First-principles data

We ran PBEsol on GaPO4 (space group I-4) and found that its calculated E$_{gap}$ is 4.85 eV. Measurements on GaPO4 (P3121) find a band gap of 7.1 eV.

We ran HSE06 on Mo$_2$Zr$_2$CN$_3$ (space group Cmmm, no. 65) (constrained to the Zr$_2$Nb$_2$CN$_3$ lattice) and found that its calculated E$_{gap}$ is 0.00 eV.

When aluminum silicide (Al$_2$Si) (space group P4/nmm, no. 129) is calculated with LDA+SOC, the calculated E$_{gap}$ is 0.00 eV.

We ran HSE06 on indium bismuth selenide (InBiSe$_2$) (space group R3m, no. 160) and found that its calculated E$_{gap}$ is 0.85 eV.

When Ag2Ga2SeSTe2 (space group C2) (+1% biaxial strain in the (001) plane, other dimensions held) is calculated with WC, the calculated E$_{gap}$ is 0.32 eV.

When barium vanadium oxide (BaV$_2$O$_6$) (space group C2/m, no. 12) is calculated with HSE06, the calculated E$_{gap}$ is 4.47 eV.

When indium telluride (In$_2$Te) (space group R-3m, no. 166) is calculated with SCAN+rVV10, the calculated E$_{gap}$ is 0.00 eV.

When cesium zinc iodide (CsZnI$_3$) (space group Cmc2$_1$, no. 36) is calculated with PBEsol (remark: doubtful: it relaxed to a cell whose proportions differ from the given one's by over 8%), the calculated E$_{gap}$ is 3.01 eV.

We ran HSEsol+SOC on TaSiC$_2$ (space group P6$_3$mc, no. 186) and found that its calculated E$_{gap}$ is 0.00 eV.

We ran PBE0 on lithium zinc silicide (Li$_2$ZnSi) (space group F-43m, no. 216) and found that its calculated E$_{gap}$ is 1.15 eV.

We ran HSE12s+SOC on α-MoO3 (space group Pnma) (on the lattice of TeO3) and found that its calculated E$_{gap}$ is 1.83 eV. In the lab, unstrained MoO3 (orthorhombic alpha-MoO3, Pnma) shows a band gap of 3.2 eV.

When intermetallic AgCuSn (space group Cc, no. 9) (constrained to the AgCuAl lattice) is calculated with HSE06, the calculated E$_{gap}$ is 0.00 eV.

We ran mBEEF on YFeSi (space group P4/nmm) and found that its calculated E$_{gap}$ is 0.00 eV.

We ran HSE06 on scandium indium yttrium nitride (Sc$_2$InY$_3$N$_6$) (space group P-3m1, no. 164) and found that its calculated E$_{gap}$ is 1.46 eV.

When SnSi3 (space group P3m1) (-3% uniaxial strain along [0001]) is calculated with LDA, the calculated E$_{gap}$ is 0.00 eV.

We ran r2SCAN on In5N4Sb (space group R3m) and found that its calculated E$_{gap}$ is 0.00 eV.